{"formula": "monoclinic CdGa4Se7", "sg": "C2/c", "xc": "r2SCAN", "energy of formation [eV per atom]": -0.64}
{"formula": "C10H4Cl2N2S", "sg": "P-1", "case": "at 3 GPa", "xc": "PET-MAD-S 1.6+D3(BJ) (machine-learned potential)", "volume [Å³ per atom]": 10.8, "experiment": "C10H4Cl2N2S (P-1) at ambient pressure: volume 13.25 Å³/atom (299 K, diffraction)"}